Within HSE, a neutral oxygen interstitial defect (O_{i}) in K2CdAsH (space group No. 11) (supercell size: 30 atoms) is found to have a maximum host-atom displacement Δr_max of 0.710 Å. Within SevenNet-l3i5 (machine-learned potential), Cr substituting for V in VSnS2Se2 (space group P-3m1) (1 in 4) (remark: doubtful: it includes the strain energy of another functional's geometry) is found to have a substitution energy of 0.47 eV. Within GGA-PBEsol, TlLaIn2Cl6 (space group No. 146) is found to have a median of the optical transition energies of 6.052 eV. Ga substituting for Ir in Nb3Ir (space group Pm-3n) (12.5% Ga) was studied in HSE, where its D(E) averaged from about 0.4 eV below to about 0.4 eV above EF equals 0.532 states/eV per atom. The (001) facet of YNi4P2 (space group No. 136) (5.3 Å thick film) was studied in PBEsol+DMFT, where its largest long-lived d-shell local moment in the paramagnetic state equals 0.118 Bohr magnetons, its largest equal-time local magnetic moment of any d shell equals 1.012 Bohr magnetons and its quasiparticle mass enhancement equals 1.445. Within vdW-DF2, zinc replacing boron (next to 3 N) in B5N4As (space group Imm2) (10% Zn) is found to have a D(E) averaged from about 0.4 eV below to about 0.4 eV above EF of 0.024 states/eV per atom. Within PET-MAD-S 1.6 (machine-learned potential), Sc6P3Sb2Bi (space group No. 12) is found to have a VRH shear modulus G of 54.07 GPa, a Hill-averaged Young's modulus of 131.9 GPa, a frequency of the highest optical mode at Γ in the computed cell of 299.5 cm⁻¹, a ν_VRH of 0.220, a longitudinal wave speed cL in a polycrystal of 5.438 km/s and a polycrystalline transverse sound velocity of 3.257 km/s. Within HSE, a neutral oxygen interstitial defect (O_{i}) in tantalum diarsenide (space group No. 12) (in the arsenic-rich limit, using a cell of 36 atoms) (remark: doubtful: it includes the strain energy of another functional's geometry) is found to have a defect formation energy of -0.70 eV. Within r²SCAN, a neutral fluorine vacancy (Vac_{F}) (site 5 of 5) in NaHf2VF11 (space group No. 12) (supercell size: 30 atoms) is found to have a M_tot per cell of 7 Bohr magnetons and a maximum local spin moment of 2.526 Bohr magnetons. NaMg2AlSe4 (space group No. 121) was studied in SOGGA, where its average electron effective mass equals 0.20 m₀. The (100) facet of La2PtPd2 (space group No. 71) (12.4 Å thick film) was studied in vdW-DF3-opt2, where its workfunction equals 3.51 eV. Within r²SCAN, a zinc-for-gallium substitution (Zn_{Ga}) in ordered In0.5Ga0.25Al0.25Sb (space group No. 115) (1 in every 4 substituted) is found to have a unit cell dimension a of 4.469 Å, a length of lattice vector c of 25.61 Å, a mean distance between the dopant and its 4 nearest neighbours of 2.658 Å and a relative change in mean atomic volume of -0.303 %. Within r²SCAN, the (11-20) facet of Ca2SnTe3 (space group No. 164) (4.5 Å thick film) is found to have an electron affinity of 2.60 eV. Te substituting for Cl (site 2 of 2) in InClBr2 (space group P1) (1 in 8) was studied in MACE-MPA-0+D3(BJ) (machine-learned potential), where its substitution energy equals 2.43 eV. A gallium-for-tin substitution (Ga_{Sn}) in kesterite-type CZTSe (1 in every 4 substituted) was studied in vdW-DF-cx (remark: doubtful: it includes the strain energy of another functional's geometry), where its substitution energy equals -0.56 eV. Within MEAM (force field), MnFe3 (space group No. 139) is found to have a K0 of 155 GPa. An antimony-for-niobium substitution (Sb_{Nb}) in Ta2NbMoSe8 (space group No. 187) (1 in every 4 substituted) was studied in rVV10, where its D(E) averaged from about 0.4 eV below to about 0.4 eV above EF equals 0.524 states/eV per atom. Within r²SCAN, La2Pd2ZnSn (space group No. 26) is found to have a formation energy from the elements of -0.84 eV/atom. Within r²SCAN, the (100) facet of SrAg3Ga (space group No. 107) (9.4 Å thick film) is found to have a surface formation energy of 0.79 J/m². Within GGA-PBEsol, a zinc-for-arsenic substitution (Zn_{As}) (site 2 of 2) in a sheet of As2S2Se (1 in every 8 substituted) is found to have a M_tot per cell of 1 Bohr magnetons and a maximum local spin moment of 0.197 Bohr magnetons. Within SevenNet-0 (machine-learned potential), a silicon-for-aluminum substitution (Si_{Al}) (next to 8 Al and 4 Rh) in Rh2Al5 (space group No. 194) (1 in every 20 substituted) is found to have a substitution energy of 0.33 eV. Within r2SCAN+D3(BJ), the (001) facet of Ti5VRh6 (space group No. 71) (6.0 Å thick film) is found to have a D(E) averaged from about 0.2 eV below to about 0.2 eV above EF of 0.836 states/eV per atom. Within OFR2, ordered Ni2Sn0.5Ge0.5S4 (space group No. 216) is found to have a calculated energy band gap of 0.00 eV. Within MACE-MPA-0 (machine-learned potential), D019 MoRh3 (space group No. 194) is found to have a volume per atom of 14.3 Å3/atom. As measured, MoRh3 (P63/mmc) has a volume of 14.02 Å³/atom (diffraction).